We ran GGA-PBEsol on Au₅In (space group P6̄m2, hexagonal) and found that its c-axis resistivity–mean free path product is 10.54 10⁻¹⁶ Ω m². When Ga₂PN (space group P3m1, trigonal) is calculated with HISS, the calculated VBM–CBM gap is 0.00 eV. When In₂GaAlSb₄ (space group I4̄2m, tetragonal) is calculated with r²SCAN, the hole conductivity effective mass (directional harmonic mean) is 0.079 m₀. When LiSr2AgAs2 (space group P-6m2) is calculated with AM05, the formation energy from the elements is -0.88 eV atom⁻¹. When TiPd3 (space group I4/mmm) is calculated with OFR2, the V/N is 14.6 Å³ per atom. In the lab, TiPd3 (Pm-3m) shows a volume of 13.94 Å³/atom (diffraction). We ran WC on MgIr₃ (space group Imm2, orthorhombic) (under biaxial strain of -0.75% in the (001) plane) and found that its average DOS within approximately ±0.2 eV of the Fermi level is 0.468 states/eV per atom and its mean Fermi speed is 5.568 10⁵ m/s. When VRh (space group Cmmm) is calculated with TM, the V/N is 13.4 Å³ per atom. When VRh (P4/mmm) is measured, the volume is 13.58 Å³/atom (diffraction). When Mg₂Cd₄Se₅Te (space group P3m1, trigonal) is calculated with PET-OMat-S (machine-learned potential), the G_VRH is 15.12 GPa, the Young's modulus (Voigt–Reuss–Hill average) is 40.58 GPa, the second-order elastic constant C11 is 65.15 GPa, the second-order elastic constant C12 is 35.35 GPa, the second-order elastic constant C13 is 28.76 GPa and the second-order elastic constant C33 is 69.73 GPa. We ran HSE on Na₂HfWO₆ (space group R3̄, rhombohedral) and found that its formation energy from the elements is -2.56 eV atom⁻¹. When Y₂Cu₃Zn (space group R3̄m, rhombohedral) is calculated with r²SCAN, the average DOS within approximately ±0.2 eV of the Fermi level is 0.655 states/eV per atom, the ħω_p (directional average) is 4.592 eV, the basal-plane Drude plasma energy ħω_p is 4.571 eV, the c-axis unscreened plasma energy is 4.633 eV, the mean ρ_0 × λ over crystal directions is 11.36 10⁻¹⁶ Ω m² and the ρλ perpendicular to the c-axis is 11.31 10⁻¹⁶ Ω m². We ran r²SCAN on MgIrAgIn (space group F4̄3m, cubic) and found that its lattice constant a is 6.483 angstrom, its ρ is 10.71 g/cm³ and its average distance from each atom to its closest neighbor is 2.807 angstrom. When BaSrAg₂PAs (space group Imm2, orthorhombic) is calculated with r²SCAN, the hole conductivity effective mass (directional harmonic mean) is 0.082 m₀, the maximum phonon frequency at Γ (simulation cell) is 261.5 cm^-1 and the enthalpy of mixing ΔH_mix from the P6̄m2 end members Sr₂Ag₂PAs and Ba₂Ag₂PAs is 10.11 meV per atom. When CdAt₂ (space group R3̄m, rhombohedral) is calculated with rVV10 (remark: without LO-TO splitting), the highest Γ-point phonon frequency is 114 cm^-1. We ran HSE on HfIrCu (space group Cmcm, orthorhombic) (under biaxial strain of +1.6% in the (010) plane) and found that its lowest optical phonon frequency at Γ (imaginary shown as negative) is 79.67 cm^-1. We ran DFT-LDA on Sc₂ZrN₃ (space group Immm, orthorhombic) (-0.5% uniaxial deformation along [010]) and found that its V/N is 11.0 Å³ per atom. We ran PET-OMat-S (machine-learned potential) on VReP2 (space group P-3m1) and found that its formation energy from the elements is -0.50 eV atom⁻¹. When Ti₃CoPt₂Ge₃ (space group R32, rhombohedral) is calculated with GGA-PBEsol, the average DOS within approximately ±0.4 eV of the Fermi level is 0.648 states/eV per atom, the G_VRH is 81.71 GPa, the Young's modulus (Voigt–Reuss–Hill average) is 213.8 GPa, the maximum phonon frequency at Γ (simulation cell) is 289.8 cm^-1, the enthalpy of mixing ΔH_mix from the P6̄m2 end members TiPtGe and TiCoGe is -11.00 meV per atom and the Hill-averaged Poisson ratio is 0.308. We ran HSE on BaTa₂O₆ (barium metatantalate) (space group P3̄1m, trigonal) and found that its calculated VBM–CBM gap is 5.99 eV. In the lab, BaTa2O6 (orthorhombic) shows a band gap of 4.1 eV. When WZrS₂Se₂ (space group P3m1, trigonal) is calculated with r2SCAN+rVV10, the lowest optical phonon frequency at Γ (imaginary shown as negative) is 21.13 cm^-1. We ran r²SCAN on MgSb₂O₆ (magnesium antimonate) (space group P3̄1m, trigonal) (remark: without LO-TO splitting) and found that its highest Γ-point phonon frequency is 661 cm^-1. When NaAgLiSb (space group P6₃mc, hexagonal) (under biaxial strain of +0.5% in the (0001) plane) is calculated with PET-OMat-S (machine-learned potential) (remark: without LO-TO splitting), the highest Γ-point phonon frequency is 306 cm^-1. We ran r²SCAN on Ru4Cu3NiP4 (space group P-43m) (on the lattice of Ru4NiPd3P4) (remark: without LO-TO splitting) and found that its highest Γ-point phonon frequency is 384 cm^-1. We ran GGA-PBEsol on BaSrCa₂O₂Te₂ (space group P3m1, trigonal) (under biaxial strain of +1.2% in the (0001) plane) (remark: without LO-TO splitting) and found that its highest Γ-point phonon frequency is 544 cm^-1. We ran MACE-MPA-0 (machine-learned potential) on Ca₆Te₂Se₃ (space group C2/m, monoclinic) and found that its V/N is 30.6 Å³ per atom.